Computed values

Crystal, Symmetry, Case, measured, Method, Result
"Si: silicon with 1 C and 1 P added, and 3 Si removed, in charge state +1, structure b857c0", -, -, -, our DFT code (PBEsol), E − E_initial -0.39 eV
KBaP7, No. 11, -, -, r2SCAN+rVV10, density 2.44 g/cc; cohesive energy (E_coh) 3.60 eV per atom
NaLi2BaH5, P4/mmm, -, -, DFT-r2SCAN, density 2.65 g/cc; formation energy with respect to competing phases 44 meV/atom; cohesive energy (E_coh) 2.47 eV per atom
hydrogen in iridium with 100 ppm of titanium at 530°C, -, -, -, DFT-PBE, diffusion barrier 0.453 eV; trap binding energy 0.143 eV
(111)-oriented rhodium surface, -, -, -, our DFT code (PBE), d-band centre position Ed -1.98 eV; minimum exchange energy with the second layer 0.00 eV; overpotential η of oxygen reduction 1.32 V; HER overpotential 0.32 V; electrochemical dissolution potential 0.76 V
L12 Pd3Sn, No. 221, -, volume = 15.61 Å³/atom (diffraction), DFT-r2SCAN, volume per atom 16 Å3/atom
BaIn2O4, No. 11, -, -, DFT-r2SCAN, ΔHf -2.2 eV per atom
indium tellurate, No. 136, -, -, DD-RSH-CAM, bandgap calculated with the DD-RSH-CAM functional 3.91 eV
SrRh2, Fd-3m, "(111) surface, another cut", -, DFT-PBE, surface energy per unit area 1.1 J/m2
K2Zr11NbTe8, Amm2, (001) surface, -, DFT-r2SCAN, surface energy per unit area 0.1 J/m2
L12 NaPb3, -, -, "band gap = 0 eV (cubic, a metal, no gap)", r2SCAN+rVV10, calculated energy gap 0.0 eV
"CuGaS2 with 38% CuAlS2, doped with 10^15 cm⁻³ Zn, grown at 740 °C with anion share 1 and copper share 1", -, -, -, VASP (PBEsol with hybrid band edges), log10 of the compensating charge concentration in cm⁻³ 18.61; thermodynamic supersaturation -1.31 eV
RaSeS, No. 69, -, -, r2SCAN+rVV10, ΔHf -1.5 eV per atom
calcium dihydrogen diphosphate, No. 15, -, -, DFT-r2SCAN, ΔHf -2.3 eV per atom
CuBTe2, No. 122, -, -, r2SCAN+rVV10, ΔHf 0.1 eV per atom
Ba2LaPt2, P-3m1, -, -, r2SCAN+rVV10, ΔHf -0.9 eV per atom
Ba2PdO2Cl2, No. 139, -, -, DFT-HSE06, calculated Eg^dir 1.52 eV
LiTl2AlF6, No. 225, -, -, r2SCAN+rVV10, ΔHf -3.0 eV per atom
BaSrO2, No. 166, -, -, DFT-r2SCAN, volume per atom 19 Å3/atom
CsIr2P2, No. 139, -, -, DFT-PBE, density 8.40 g/cc; formation energy with respect to competing phases -203 meV/atom; cohesive energy (E_coh) 5.13 eV per atom; electronic density of states at the Fermi level N(EF) 0.24 per eV per atom
"Al-doped 4H-SiC (N_Al = 10^20.55 cm⁻³, T_growth = 2200 °C, anion share = 1)", -, -, -, VASP (PBEsol with hybrid band edges), log₁₀ of the free-hole density nh in cm⁻³ 18.27; log10 of the compensating charge concentration in cm⁻³ 18.72; thermodynamic supersaturation 0.157 eV
Y-containing Σ = 5 (310) CSL boundary in Co, -, -, -, our DFT code (PBE), mean solute segregation energy -2.15 eV per solute; E_seg of the least bound solute -2.15 eV; grain boundary expansion 1.39 Å
PtCu3, Pm-3m, -, -, r2SCAN+rVV10, volume per atom 12 Å3/atom
strontium hydride chloride, No. 129, -, density = 3.52 g/cm³ (PbFCl type), DFT-r2SCAN, density 3.51 g/cc; formation energy with respect to competing phases -49 meV/atom; cohesive energy (E_coh) 3.63 eV per atom